Calculated properties

According to r2SCAN+rVV10, SSbSeTl [P1̄] has a volume of 27.7 Å³/atom.
According to DFT (r2SCAN), BaO₃Th [Pnma] has a volume of 18.3 Å³/atom. Experimentally, BaO3Th (Pm-3m) has a volume of 17.98 Å³/atom (diffraction).